First-principles data

## ordered Sc₀.₂₅Al₀.₇₅N in Amm2, no. 38
HISS results
mean atomic volume: 12 A^3/atom

## HfZrTiO6 in P3m1
r2SCAN+D3(BJ) results
mean atomic volume: 13 A^3/atom

## PtMn in P4/mmm, no. 123
HSEsol results
mean atomic volume: 15 A^3/atom
measured: volume = 14.66 Å³/atom (diffraction)

## CaCu2GaAl in I-4m2
r2SCAN results
mean atomic volume: 18 A^3/atom

## SrMg₂H₆ in P3̄1m, no. 162
r2SCAN+D4 results
mean atomic volume: 13 A^3/atom

## ordered AlP₀.₅As₀.₅ in P4̄m2, no. 115, -2.4% uniaxial deformation along [001]
PBEsol results
mean atomic volume: 21 A^3/atom

## NiAs-type barium oxide in P6₃/mmc, no. 194
rigid-ion Morse (force field) results
mean atomic volume: 21 A^3/atom

## Nb₄C₃ in C2/m, no. 12
PET-MAD-S 1.6 (machine-learned potential) results
mean atomic volume: 13 A^3/atom

## Cs2HfF6 in P-3m1
mBEEF results
mean atomic volume: 20 A^3/atom
measured: volume = 19.65 Å³/atom (diffraction)

## Ca₂MgBiAs in Cmc2₁, no. 36
OFR2 results
mean atomic volume: 27 A^3/atom

## Ag₁₀InSn in C2/m, no. 12
PBEsol results
mean atomic volume: 18 A^3/atom

## MgCdSn2O6 in Pm
AM05 results
mean atomic volume: 14 A^3/atom

## Y₂Co₂In in Immm, no. 71
r2SCAN results
mean atomic volume: 21 A^3/atom

## MgGa₂PbN₄ in I4̄2m, no. 121
PET-OMAD-S (machine-learned potential) results
mean atomic volume: 13 A^3/atom

## Ti3Cu4 in I4/mmm, -1% biaxial strain in the (001) plane
HSE06 results
mean atomic volume: 14 A^3/atom
measured: unstrained Ti3Cu4 (I4/mmm): volume = 13.86 Å³/atom (diffraction)

## ordered Si₀.₅Ge₀.₃Sn₀.₂ in R3m, no. 160, P = 4 GPa
PET-OMat-S (machine-learned potential) results
mean atomic volume: 23 A^3/atom